Within DFT-HSE06, YO2 (space group Amm2, No. 38) is found to have a volume of 13 Å³/atom. Measurements on YO2 (P21/c) find a volume of 17.16 Å³/atom (diffraction).

Within MS1, Si2CSn (space group Fmm2, No. 42) (+3.6% biaxial strain in the (001) plane) is found to have a volume of 20 Å³/atom.

Cu2InGaSe4 (space group I-4, No. 82) was studied in PET-MAD-S 1.6 (machine-learned potential), where its volume equals 25 Å³/atom.

Sn2Ge2SSe3 (space group Pm) (+1% biaxial strain in the (001) plane) was studied in rVV10, where its volume equals 27 Å³/atom.

K2CaMgAs2 (space group P-4m2, No. 115) was studied in PET-OMat-S (machine-learned potential), where its volume equals 31 Å³/atom.

SrMg2Hf2O7 (space group I4/mmm, No. 139) was studied in DFT-PBEsol, where its volume equals 12 Å³/atom.

Within r²SCAN+rVV10, manganese diphosphide (space group P6/mmm, No. 191) (remark: not the ground state) is found to have a volume of 15 Å³/atom.

La3Te2O (space group C2/m, No. 12) was studied in DFT-HSE06, where its volume equals 27 Å³/atom.

GaAl3As4 (space group P-43m, No. 215) was studied in DFT-PBEsol, where its volume equals 23 Å³/atom.

Ta4CN (space group C2/m, No. 12) was studied in DFT-PBEsol, where its volume equals 13 Å³/atom.

Within DFT-r2SCAN, ScAlN2 (space group P-4m2, No. 115) is found to have a volume of 12 Å³/atom.

1T-hafnium diselenide (+0.75% biaxial strain in the (0001) plane) was studied in r²SCAN+rVV10, where its volume equals 25 Å³/atom.

PbCdSTe (space group R3m) was studied in DFT-PBEsol, where its volume equals 31 Å³/atom.

GaAl6P6As (space group R3m, No. 160) was studied in PET-MAD-S 1.6 (machine-learned potential), where its volume equals 21 Å³/atom.

Within DFT (LDA), CaSnTe2 (space group P4/mmm, No. 123) (-3% biaxial strain in the (001) plane) is found to have a volume of 29 Å³/atom.

Within MACE-MPA-0 (machine-learned potential), HfPdNiAl (space group P63mc, No. 186) is found to have a volume of 16 Å³/atom.